Ge2SiN4 (R3m, rhombohedral)
functional: r²SCAN
mean electronic relative permittivity: 5.975

Ga2AlInS6 (R3, rhombohedral)
functional: GGA-PBEsol
remark: doubtful
mean electronic relative permittivity: 9.588
long-wavelength refractive index (mean over directions): 3.096

magnesium tantalate (MgTa2O6) (Amm2, orthorhombic)
functional: GGA-PBEsol
mean electronic relative permittivity: 2.923
long-wavelength refractive index (mean over directions): 1.710
experiment: MgTa2O6 (P42/mnm): refractive index = 2.18 (along c, direct focusing in a polarizing microscope)

wurtzite boron phosphide
functional: GGA-PBEsol
remark: doubtful
mean electronic relative permittivity: 9.258
long-wavelength refractive index (mean over directions): 3.043
experiment: BP (F-43m): refractive index = 3; BP (zinc-blende, F-43m): electronic permittivity = 8.2

LiSbTe2 (P-3m1)
functional: GGA-PBEsol
remark: doubtful
mean electronic relative permittivity: 22.86
long-wavelength refractive index (mean over directions): 4.781

Na3LiF4 (Pm-3m, cubic)
functional: GGA-PBEsol
mean electronic relative permittivity: 1.931
long-wavelength refractive index (mean over directions): 1.390
birefringence (extraordinary less ordinary index): 0.000

Ge5SiN8 (F-43m)
functional: revPBE+D3(BJ)
mean electronic relative permittivity: 6.436

alpha-lithia
functional: LDA
mean electronic relative permittivity: 2.929
long-wavelength refractive index (mean over directions): 1.711
birefringence (extraordinary less ordinary index): 0.000
experiment: electronic permittivity = 2.68 (infrared reflectivity), refractive index = 1.644 (at 589 nm, handbook value)